Calculations on tungsten molybdenum sulfide (W₂MoS₉) in Cmmm with PET-OMAD-S (machine-learned potential) yield an average volume per atom of 27.0 Å³ per atom. Calculations on CoPd₃Ni₂ intermetallic in C2/m (uniaxially strained by -4.5% along [001]) with EAM (force field) yield an average volume per atom of 13.1 Å³ per atom. Calculations on SnSi₂O₆ in C2 ((100) biaxial strain, ε = -1.2%) with GGA-PBEsol yield an average volume per atom of 13.9 Å³ per atom. Calculations on In2GaAs3 in P3m1 with PET-OMat-S+D3(BJ) (machine-learned potential) yield an average volume per atom of 26.7 Å³ per atom. Calculations on ThPd2Si2 in I4/mmm (+2.4% biaxial strain in the (001) plane) with SevenNet-l3i5 (machine-learned potential) yield an average volume per atom of 18.4 Å³ per atom. Calculations on AlB₇N₆As₂ in Pm with PBE+D3(BJ) yield an average volume per atom of 12.2 Å³ per atom. With MACE-MPA-0 (machine-learned potential), we obtain for AgSbSeTe in P3m1 ((0001) biaxial strain, ε = +2%) an average volume per atom of 27.7 Å³ per atom. With GGA-PBEsol, we obtain for RuCu₃ intermetallic in C2/m an average volume per atom of 12.0 Å³ per atom. Calculations on WMoCo₂Al₄ intermetallic in Pmm2 ((001) biaxial strain, ε = +0.5%) with PET-OMat-S (machine-learned potential) (remark: not the ground state) yield an average volume per atom of 13.9 Å³ per atom. With GGA-PBEsol, we obtain for Au₄AgPdSn₂ intermetallic in R3m an average volume per atom of 18.0 Å³ per atom. With PBE+D3(BJ), we obtain for ZrHfBr₄Cl₄ in P2 an average volume per atom of 30.1 Å³ per atom. With rev-vdW-DF2, we obtain for tungsten molybdenum telluride (WMo₃Te₈) in P6̄m2 ((0001) biaxial strain, ε = -2.4%) an average volume per atom of 24.5 Å³ per atom. With EAM (force field), we obtain for Fe₃Ni intermetallic in Fm3̄m (at 12 GPa) an average volume per atom of 10.9 Å³ per atom. Calculations on scandium aluminum nitride (Sc₅Al₃N₈) in R3̄m (at 8 GPa) with GGA-PBEsol yield an average volume per atom of 9.8 Å³ per atom. With PET-OMAD-S (machine-learned potential), we obtain for HfZrTiN3 in P-6m2 an average volume per atom of 10.8 Å³ per atom. With DFT-LDA, we obtain for AlBNP in P3m1 an average volume per atom of 12.7 Å³ per atom. With GGA-PBEsol, we obtain for anti-K2NiF4-type Bi₂Ba₄O an average volume per atom of 36.7 Å³ per atom. With PBE+U, we obtain for silver manganese titanium oxide (AgMnTiO₄) in Pnma an average volume per atom of 12.4 Å³ per atom. With r2SCAN meta-GGA, we obtain for rubidium osmium bromide (Rb₂OsBr₆) in Fm3̄m an average volume per atom of 32.1 Å³ per atom. Calculations on GaInSbAs in R3m with r2SCAN meta-GGA yield an average volume per atom of 28.8 Å³ per atom. Calculations on CePdGa₆ intermetallic in P4/mmm ((100) biaxial strain, ε = -1%) with r2SCAN meta-GGA yield an average volume per atom of 18.3 Å³ per atom. Calculations on lithium magnesium manganese oxide (LiMg₂Mn₃O₈) in R3m with PET-OMat-S (machine-learned potential) yield an average volume per atom of 10.6 Å³ per atom. With PET-OMAD-S (machine-learned potential), we obtain for CsPbI2Br in Pmmm (started as P21/m) an average volume per atom of 43.7 Å³ per atom. Experiment gives CsPbI2Br (P21/m) a volume of 48.16 Å³/atom (295 K, diffraction). Calculations on cesium manganese zirconium fluoride (CsMnZrF₇) in Cmcm with PBE+U yield an average volume per atom of 16.4 Å³ per atom.